Task: estimate the DFT (LDA) result for the barium hafnium rhenium oxide Ba2HfReO6 (P4/mmm, No. 123) (+2.25% [110]/[001] shear strain).
Answer: electronic density of states near the Fermi level (within about 0.2 eV) 0.238 states/eV per atom, E(ε) − E(0) 1.844 meV/atom and shear stress component 1.973 GPa

Q: What does PET-OMAD-S (machine-learned potential) give for the potassium zinc bismuth arsenide K4ZnBiAs (R3m, No. 160) (under biaxial strain of +1% in the (10-10) plane, other dimensions fixed)?
A: The E(ε) − E(0) is 0.796 meV/atom and the mean in-plane normal stress in the tension-positive convention is 0.314 GPa.

Q: What does TASK give for HfSi4C5 (I-4m2, No. 119)?
A: The calculated electronic band gap is 1.12 eV.

Measurements on Co2MnSi (Fm-3m) find a volume of 11.09 Å³/atom (diffraction).
Task: estimate the AM05 result for full-Heusler Co2MnSi.
Answer: average volume per atom 10.7 Å^3/atom

Q: What does SevenNet-0 (machine-learned potential) give for In4GaAs2P3 (I-4m2, No. 119)?
A: The bulk modulus K is 55 GPa.

Task: estimate the DFT-r2SCAN result for the titanium cobalt tin silicide Ti3Co3SnSi2 (P-62m, No. 189) (same cell size and shape as Ti3Co3GeSi2).
Answer: nearest-neighbor distance averaged over all atoms 2.349 Å and mean distance between the tin site and the 9 closest atoms 2.560 Å

Q: What does rev-vdW-DF2 give for the tin cadmium sulfide SnCdS2 (P4mm, No. 99) (same cell size and shape as SnZnS2) (remark: doubtful)?
A: The electronic density of states near the Fermi level (within about 0.2 eV) is 0.189 states/eV per atom.

Task: estimate the DFT-PBEsol result for Ti2ZrNbGe2Si6 (C222, No. 21) (biaxial ε∥ = +0.8%, (010) plane).
Answer: average volume per atom 15.1 Å^3/atom

Task: estimate the DFT-PBE result for the strontium hafnium ruthenium oxide Sr2HfRuO6 (P4/mmm, No. 123) (biaxial ε∥ = -3%, (110) plane).
Answer: electronic density of states near the Fermi level (within about 0.2 eV) 0.365 states/eV per atom, spin polarization near the Fermi level -9.60 %, highest spin moment of any atom 0.521 μ_B and mean in-plane normal stress in the tension-positive convention -12.28 GPa

Task: estimate the DFT-PBE result for the Pt-Zn-Al compound PtZnAl2 (P-3m1, No. 164).
Answer: electronic density of states near the Fermi level (within about 0.2 eV) 0.448 states/eV per atom and mean magnitude of the group velocity on the Fermi surface 8.369 10⁵ m/s

Task: estimate the PET-OMAD-S (machine-learned potential) result for Cd2HgS2Se (P3m1, No. 156) (biaxial ε∥ = +1.6%, (0001) plane).
Answer: minimum optical phonon frequency ω_min at the Γ point (imaginary modes negative) 25.00 cm^-1

Q: What does DFT-PBEsol give for GeSi3C3Sn (R3m, No. 160)?
A: The unit cell dimension a is 3.335 Å, the unit-cell edge length c is 34.52 Å, the mass per unit volume is 4.668 g cm⁻³ and the nearest-neighbor distance averaged over all atoms is 1.981 Å.

Task: estimate the DFT-PBE result for cadmium metastannate (CdSnO3) (C2/m, No. 12) (remark: doubtful).
Answer: hole effective mass mh* harmonically averaged over directions 2.048 m0

Task: estimate the vdW-DF-C09 result for the barium bismuth tantalum oxide Ba2BiTaO6 (P21/c, No. 14).
Answer: average volume per atom 15.6 Å^3/atom

Task: estimate the DFT-PBEsol result for TeMoO6 (P4/mmm, No. 123) (5 GPa).
Answer: average volume per atom 13.3 Å^3/atom

Task: estimate the DFT-PBEsol result for the scandium indium aluminum nitride Sc3InAlN5 (Cm, No. 8).
Answer: calculated electronic band gap 0.83 eV